Calculated properties

r2SCAN+D4 run on trirutile-type Ta2NiO6 finished: Ni spin moment = 1.65 μB; vs measured: ordered moment 1.6 μB (for Ni, 1.5 K, neutron powder diffraction)